1. HfZrSi2O8 (No. 3): r2SCAN0 calculated band gap 6.54 eV
2. CaNiO2 (R-3m): rigid-ion Morse (force field) (remark: doubtful: it relaxed to a cell whose proportions differ from the given one's by over 8%; without LO-TO splitting) ω_max(Γ) 637 cm^-1
3. PtGe2Se3 (No. 71): r²SCAN density of electronic states g(E) within roughly 0.2 eV on either side of the Fermi level 0.345 states/eV per atom
4. diamond-cubic Ge (Fd-3m): PBE0 calculated minimum vertical band gap 0.704 eV
5. Y2TeO6 (R-3): MACE-MPA-0 (machine-learned potential) bulk modulus 21 GPa
6. LiGaSSe, sheet, on the lattice of InGaSSe: PBE nearest-neighbor distance averaged over all atoms 2.461 Å, out-of-plane distance between the outermost atoms 4.158 Å, mean bond length between the Li site and its 4 nearest neighbours 2.553 Å
7. Si (No. 12), +0.8% biaxial strain in the (001) plane: PBE strain-induced change in total energy 1.309 meV atom⁻¹, average in-plane stress (σ_xx + σ_yy)/2 (tensile > 0) 1.222 GPa
8. WMo2N3 (No. 187), -2% biaxial strain in the (11-20) plane: r²SCAN lattice parameter a 2.818 Å, c-axis length 16.80 Å, crystallographic density D_x 11.80 g cm⁻³, nearest-neighbor distance averaged over all atoms 2.146 Å, minimum distance from Mo to its nearest neighbors 2.141 Å, first-shell Mo bond distance (max.) 2.179 Å
9. wurtzite CdTe (No. 186): PET-OMat-S (machine-learned potential) average volume per atom 36.4 Å^3/atom [experiment: CdTe (F-43m): volume = 34.01 Å³/atom (diffraction)]
10. Cs2Ni2Cl3I3 (Cm), +1% uniaxial strain along [001], other dimensions held: PBE nearest-neighbor distance averaged over all atoms 2.780 Å, minimum distance from I to its nearest neighbors 2.757 Å, first-shell I bond distance (max.) 2.777 Å
11. HfWO5 (No. 107), at 9 GPa: PBE relative volume change -6.987 %
12. GeS, sheet: PBE calculated band gap 0.55 eV
13. VWN2Se2 (No. 123), -1.5% biaxial strain in the (001) plane: PBE+D3(BJ) lattice parameter a 3.969 Å, c-axis length 5.229 Å, crystallographic density D_x 8.481 g cm⁻³, nearest-neighbor distance averaged over all atoms 2.195 Å, minimum distance from Se to its nearest neighbors 2.615 Å, first-shell Se bond distance (max.) 2.807 Å
14. ZrPtS2Se2 (No. 164), +6.75% shear strain between [1-100] and [11-20]: optB88-vdW density of electronic states g(E) within roughly 0.4 eV on either side of the Fermi level 0.161 states/eV per atom
15. CdSnSb2 (No. 156), at 3 GPa: PBE density of electronic states g(E) within roughly 0.2 eV on either side of the Fermi level 0.256 states/eV per atom, average band velocity magnitude at E_F 3.461 10⁵ m/s
16. CSi3O8 (No. 12): SevenNet-l3i5 (machine-learned potential) (remark: doubtful: it relaxed to a cell whose proportions differ from the given one's by over 8%) average volume per atom 7.6 Å^3/atom
17. orthorhombic tridymite (SiO2) (No. 20), -1% uniaxial strain along [001]: non-SCC DFTB (tight binding) average volume per atom 13.7 Å^3/atom [experiment: unstrained SiO2 (C2221): volume = 15.08 Å³/atom (diffraction)]
18. Zn2SSe (No. 156), +2.4% biaxial strain in the (0001) plane, other dimensions held: HSE06@PBE calculated band gap 2.41 eV
19. MoWS2Te2 (No. 187), +1.5% biaxial strain in the (0001) plane: PBE+D3(BJ) (remark: without LO-TO splitting) ω_max(Γ) 401 cm^-1
20. BaSrRu2O6 (No. 51), Pmma order with 33% unlike pairs: PBEsol average volume per atom 12.3 Å^3/atom
21. FeCoAl2As2 (No. 166): PBE net magnetic moment μ 0.06 Bohr magnetons per atom
22. oldhamite (CaS): PBEsol crystallographic density D_x 2.672 g cm⁻³, nearest-neighbor distance averaged over all atoms 2.819 Å, lattice parameter a 5.639 Å, mean bond length between the Ca site and its 6 nearest neighbours 2.819 Å [experiment: density = 2.59 g/cm³ (cubic, 298 K), a = 5.697 Å]
23. Th2Sb2SeO (No. 11), at 3 GPa: r²SCAN density of electronic states g(E) within roughly 0.4 eV on either side of the Fermi level 0.450 states/eV per atom
24. SiGe (No. 156), at 2 GPa: PBE electron effective mass m* 0.22 m₀